SrLa4HgSe8 [I-4]
functional: PET-MAD-S 1.6 (machine-learned potential)
cell volume per atom: 27.2 Å³/atom

rock-salt TiN [Fm-3m, cubic]
functional: CHGNet 0.3.0 (machine-learned potential)
cell volume per atom: 9.6 Å³/atom
measured: volume = 9.49 Å³/atom (diffraction)